PbTl2Se2O8 [R-3m]
functional: r2SCAN
E_form: -0.98 eV/atom

ZnCu2SnTe3Se [Cm]
functional: PBEsol
E_form: -0.21 eV/atom

NiAs-type nickel sulphide
functional: r2SCAN
remark: without LO-TO splitting
highest phonon wavenumber at q = 0 (without LO–TO splitting): 294 cm⁻¹
lab value: NiS (R3m): highest zone-centre phonon = 370 cm⁻¹ (Raman)

Mg5PdSn [P4/mmm]
functional: r2SCAN
crystal density: 3.893 g/cm3
mean distance to the closest neighbouring atom: 2.816 Å
cell parameter a: 4.539 Å
lattice constant c: 7.176 Å
average of the 12 shortest interatomic distances from the Sn site: 3.146 Å

LiBa2AgP2 [P-6m2]
functional: PBEsol
remark: doubtful
ε_s: 27.0

1T-titanium(IV) selenide
functional: r²SCAN+D3(BJ)
density of states N(E) averaged over approximately E_F ± 0.2 eV: 0.232 states/eV per atom
Fermi velocity averaged over the Fermi surface: 3.264 10⁵ m/s

SnGe4Si [Imm2], at p = 1.5 GPa
functional: PBEsol
softest optical mode frequency at q = 0 (negative if unstable): 54.43 cm⁻¹

Ta2Ge [I4/mcm]
functional: mBEEF
E_form: -0.29 eV/atom

Rb3YCl6 [R-3], cell parameters taken from Rb3YBr6
functional: HSE06
computed band-gap energy: 6.06 eV

Cd4Bi [P-3m1], on the lattice of In4Bi
functional: r2SCAN
mean distance to the closest neighbouring atom: 3.231 Å
average of the 12 shortest interatomic distances from the Cd site: 3.374 Å

hexagonal barium dibromide
functional: HSE06+BSE
RI at 589 nm (incl. excitons): 2.109
lab value: BaBr2 (Pnma): refractive index = 1.75 (single value)

chalcopyrite zinc tin diarsenide, +1% (001) biaxial strain
functional: rSCAN
computed lowest direct band-gap energy E_dir: 0.168 eV
lab value: unstrained ZnSnAs2 (I-42d): band gap = 0.7 eV (polycrystal, thermal gap from Arrhenius slope of high-temperature conductivity)